Calculated properties

hexagonal Ni6B2P (P-62m, no. 189) by DFT-r2SCAN → formation energy -0.31 eV per atom
trigonal Pr2O2Se (P-3m1, no. 164) by DFT-PBE → formation energy -2.94 eV per atom
triclinic SbAsF8 (P1, no. 1) by r2SCAN+D4 → formation energy -2.36 eV per atom
monoclinic Ho3NSe3 (C2/c, no. 15) by DFT-r2SCAN → formation energy -2.16 eV per atom
rhombohedral InIr2NbS6 (R3, no. 146) by r2SCAN+rVV10 → formation energy -0.58 eV per atom
tetragonal Li2MgZnAs2 (P-4m2, no. 115) by DFT-r2SCAN → formation energy -0.74 eV per atom
orthorhombic Na2BeCl4 (Fddd, no. 70) by DFT-r2SCAN → formation energy -1.90 eV per atom [experimental value: Na2BeCl4 (phase not stated): formation enthalpy -1324.2 kJ/mol (298 K)]
monoclinic Ni3Sn4 (C2/m, no. 12) by DFT-PBE → formation energy -0.22 eV per atom [experimental value: formation enthalpy -168 kJ/mol]